First-principles data

At the PBEsol level, LiYZn4 (space group Cmmm) shows a calculated VBM–CBM gap of 0.00 eV.
According to r²SCAN+rVV10, NbNS (space group Pmmn, no. 59) has a calculated VBM–CBM gap of 0.62 eV.
At the r²SCAN+rVV10 level, Bi$_{2}$MoO$_{6}$ (bismuth molybdenum oxide) (space group Aea2, no. 41) shows a calculated VBM–CBM gap of 2.21 eV. As measured, Bi2MoO6 (orthorhombic gamma (Aurivillius), Pca21) has a band gap of 2.64 eV (powder, UV-visible diffuse reflectance).
At the HSE06 level, Cs2TeI6 (space group Fm-3m) shows a calculated VBM–CBM gap of 1.77 eV. As measured, it has an optical gap of 1.52 eV (optical).
According to HSE06, Mn$_{3}$SeS$_{2}$ (space group I4/mmm, no. 139) has a calculated VBM–CBM gap of 2.57 eV.
According to HSE06, Rb$_{2}$HgZnP$_{2}$ (rubidium mercury zinc phosphide) (space group P-6m2, no. 187) has a calculated VBM–CBM gap of 0.31 eV.
According to an optimally tuned hybrid with spin-orbit coupling, Na$_{5}$S$_{2}$Br (space group P3m1, no. 156) has a calculated VBM–CBM gap of 4.59 eV.
According to HSE06, S$_{3}$O$_{8}$ (space group P1, no. 1) has a calculated VBM–CBM gap of 6.42 eV.
At the HSE06 level, LiClO$_{2}$ (space group P4$_{2}$/ncm, no. 138) shows a calculated VBM–CBM gap of 4.39 eV.
According to HSE06, Li$_{2}$BeH$_{4}$ (lithium beryllium hydride) (space group Pc, no. 7) has a calculated VBM–CBM gap of 5.49 eV.
At the HSE06 level, TeO$_{2}$ (space group P2$_{1}$/c, no. 14) shows a calculated VBM–CBM gap of 3.72 eV. In experiments on TeO2 (amorphous), the optical gap is 3.44 eV.
At the r²SCAN+rVV10 level, ZrSeS$_{2}$ (space group Pm, no. 6) shows a calculated VBM–CBM gap of 0.81 eV.